{"formula": "diantimony trisulfide", "case": "nanosheet, -1% biaxial strain in its plane", "xc": "HSE06 hybrid DFT", "computed energy gap [eV]": 2.06}
{"formula": "GeSi₂O₆", "sg": "C2, No. 5", "xc": "MACE-MPA-0 (machine-learned potential)", "mean atomic volume [A^3/atom]": 13.6}
{"formula": "TiNb", "sg": "R3̄m, No. 166", "case": "at 10 GPa", "xc": "DFT (PBE)", "density of states within about 0.2 eV of the Fermi energy [states/eV per atom]": 1.537, "mean Fermi speed [10⁵ m/s]": 4.168}
{"formula": "SrAgMnAs₂", "sg": "I4̄m2, No. 119", "xc": "LAK", "net spin moment [μB per atom]": 0.80}
{"formula": "Bi₃SbS₃Te₃", "case": "nanosheet, +1% biaxial strain in its plane", "xc": "DFT (PBE)", "computed minimum direct band gap [eV]": 0.997}
{"formula": "rock salt copper monochloride", "measured": "CuCl (F-43m): band gap 3.4 eV (4 K)", "xc": "HSE06 hybrid DFT", "computed minimum direct band gap [eV]": 4.009}
{"formula": "HfSeTe", "case": "nanosheet, +1% biaxial strain in its plane", "xc": "DFT (PBEsol)", "E_vac − E_F [eV]": 4.79}
{"formula": "ferroelectric LiNbO3", "sg": "R3c", "case": "+3% biaxial strain in the (11-20) plane", "xc": "DFT (PBEsol)", "CBM effective mass [m_0]": 1.11}
{"formula": "Ti₂CoCu", "sg": "P4/mmm, No. 123", "case": "+1% biaxial strain in the (100) plane", "xc": "DFT (PBEsol)", "mean atomic volume [A^3/atom]": 13.3}
{"formula": "LuCo4B", "sg": "P6/mmm", "xc": "MACE-MPA-0 (machine-learned potential)", "formation enthalpy [eV atom⁻¹]": -0.33}
{"formula": "WMo₃Te₈", "sg": "Imm2, No. 44", "case": "-2.4% biaxial strain in the (001) plane", "xc": "rev-vdW-DF2", "mean atomic volume [A^3/atom]": 24.4}
{"formula": "CrNbCSi", "sg": "R3m, No. 160", "case": "-2.4% biaxial strain in the (0001) plane, other dimensions held", "xc": "vdW-DF-cx", "density of states within about 0.2 eV of the Fermi energy [states/eV per atom]": 0.918, "mean Fermi speed [10⁵ m/s]": 2.696, "largest local spin magnetic moment μ_spin [Bohr magnetons]": 0.003}
{"formula": "samarium sesquioxide", "sg": "P3̄m1, No. 164", "xc": "DFT (PBEsol)", "density of states within about 0.2 eV of the Fermi energy [states/eV per atom]": 2.497, "spin polarization ratio near the Fermi energy [%]": 100, "largest local spin magnetic moment μ_spin [Bohr magnetons]": 5.017}
{"formula": "Cs₃NaFe₂F₈", "sg": "C2, No. 5", "xc": "PBE+U", "net spin moment [μB per atom]": 0.57}
{"formula": "SnSSe", "sg": "P3m1, No. 156", "case": "on the lattice of GeSSe", "xc": "PBE+D3(BJ)", "C44 [GPa]": 16.53}
{"formula": "La₇Fe₂Pb", "sg": "P4/mbm, No. 127", "xc": "DFT (PBE)", "a-axis lattice constant [angstrom]": 12.47, "unit-cell parameter c [angstrom]": 3.890}